Computed values

compound	space group	case	theory	remark	result	experimental value
tetragonal V2SiSb3	P-4m2	-	PBEsol	-	C33 244.5 GPa; C44 68.96 GPa; direction-averaged ω_p 2.256 eV; free-carrier plasma energy in the ab plane 2.308 eV; c-axis Drude plasma frequency 2.148 eV; directionally averaged resistivity–mean free path product 26.43 10⁻¹⁶ Ω m²	-
CuAl2-type Ta2Ni	I4/mcm	-	PET-OMat-S (machine-learned potential)	without LO-TO splitting	highest-frequency Γ mode without LO–TO splitting 322 cm^-1	-
Hf2SSeTe2	P3m1	-	r2SCAN+D3(BJ)	without LO-TO splitting	highest-frequency Γ mode without LO–TO splitting 296 cm^-1	-
trigonal ZrP2O6F2	P-3m1	(0001) biaxial strain, ε = +2%	SevenNet-0+D3(BJ) (machine-learned potential)	-	average volume per atom 13.6 Å³/atom	-
monoclinic Pt5Ga intermetallic	P2/m	-	rSCAN	-	DOS near E_F (about ±0.4 eV) 0.769 states/eV per atom	-
tetragonal Pd2PtAu intermetallic	P4/mmm	same cell size and shape as Pd2CoAu	r2SCAN	-	frequency of the lowest Γ-point optical mode (negative values denote imaginary frequencies) 83.59 cm^-1	-
tetragonal potassium aluminum sulfide KAlS2	P-4m2	-	LDA	doubtful	hole conductivity effective mass (directional harmonic mean) 1.387 m0	-
tetragonal ZnAlBO4	I-4	-	LDA	-	theoretical minimum direct band gap 4.367 eV	-
tetragonal Cd4BeSeTe4	I-4m2	-	HSE06	-	frequency of the lowest Γ-point optical mode (negative values denote imaginary frequencies) 30.65 cm^-1	-
hexagonal lanthanum fluorosulfide	P6_3/mmc	-	DD-RSH-CAM+SOC	-	theoretical bandgap 3.46 eV	LaSF (P4/nmm): optical gap = 2.8 eV (at an unstated temperature)
Si5C	P3m1	-0.8% biaxial strain in the (0001) plane	optPBE-vdW	-	DOS near E_F (about ±0.2 eV) 0.080 states/eV per atom; E(ε) − E(0) 1.535 meV per atom; average of the two in-plane principal stresses (tension taken as positive) -1.688 GPa	-
V2GaC MAX phase	-	-	BLYP	doubtful: it includes the strain energy of another functional's geometry	formation enthalpy -0.50 eV/atom	-
monoclinic Ag2VPO6	C2/m	(010) biaxial strain, ε = -2%	r2SCAN	-	static k value 15.3	-
monoclinic silicon phosphide	C2/m	ε = +3% along [010], all other strain components zero	PET-MAD-S 1.6+D3(BJ) (machine-learned potential)	-	frequency of the lowest Γ-point optical mode (negative values denote imaginary frequencies) 93.13 cm^-1	-
orthorhombic magnesium zinc germanide MgZn2Ge3	Cmmm	-	PET-OMat-S (machine-learned potential)	doubtful: it relaxed to a cell whose proportions differ from the given one's by over 8%; without LO-TO splitting	highest-frequency Γ mode without LO–TO splitting 204 cm^-1	-
NbMo2Cu	Ama2	-	PBEsol	without LO-TO splitting	highest-frequency Γ mode without LO–TO splitting 290 cm^-1	-
rhombohedral sodium antimony disulfide	R3m	-	r2SCAN	-	theoretical minimum direct band gap 1.433 eV	NaSbS2 (alloy, Fm-3m): smallest direct gap = 2.0 eV (film, optical absorption)
LiLa2AgO2Se2	P-4m2	-	r2SCAN+D3(BJ)-ATM	doubtful	birefringence n_∥ − n_⊥ relative to the optic axis -0.075	-
trigonal SnSi3Ge4	P3m1	0.5 GPa	optB88-vdW	-	DOS near E_F (about ±0.2 eV) 0.111 states/eV per atom	-
hexagonal molybdenum gallium carbide Mo2Ga2C	P6_3/mmc	-	r2SCAN+rVV10+SOC	-	formation enthalpy -0.17 eV/atom	-
orthorhombic cadmium thorium sulfide Cd2ThS4	Cmmm	same cell size and shape as Ca2ThS4	HSE06	-	theoretical minimum direct band gap 1.157 eV	-
tetragonal germanium diselenide	P4_2/mnm	-	SOGGA11	-	average volume per atom 24.0 Å³/atom	-
tetragonal strontium silver gold antimonide Sr2AgAu4Sb3	P-4m2	same cell size and shape as Ba2AgAu4Sb3	PET-MAD-S 1.6 (machine-learned potential)	without LO-TO splitting	highest-frequency Γ mode without LO–TO splitting 160 cm^-1	-
tetragonal lanthanum scandium phosphide LaScP	I4/mmm	-	r2SCAN	without LO-TO splitting	highest-frequency Γ mode without LO–TO splitting 267 cm^-1	-
Bi2OS2	P4/nmm	-	HSE06+D3	-	frequency of the lowest Γ-point optical mode (negative values denote imaginary frequencies) 15.59 cm^-1	-
RbLiCaTe2	I-4m2	-	PBEsol	-	electron effective mass 0.56 m0	-
rhombohedral ZrSn2S3Se3	R3	-	r2SCAN+D3(BJ)	-	frequency of the lowest Γ-point optical mode (negative values denote imaginary frequencies) 63.68 cm^-1	-
triclinic yttrium tungsten sulfide Y2W2S9	P-1	-	PET-OMAD-S (machine-learned potential)	-	K_0 45 GPa	-
monoclinic sodium thallium indium bromide Na2TlInBr4	P2/m	-	LDA	without LO-TO splitting	highest-frequency Γ mode without LO–TO splitting 162 cm^-1	-
orthorhombic In3Ga2P4As	Imm2	-1.5% biaxial strain parallel to (001), zero out-of-plane strain	HSE06	-	theoretical bandgap 1.51 eV	-
Co4PdPt3	I4/mmm	-	r2SCAN	-	total magnetic moment per atom 1.23 μB per atom	-
K4Cu4SeS3	Imm2	-	LDA	-	theoretical bandgap 0.20 eV	-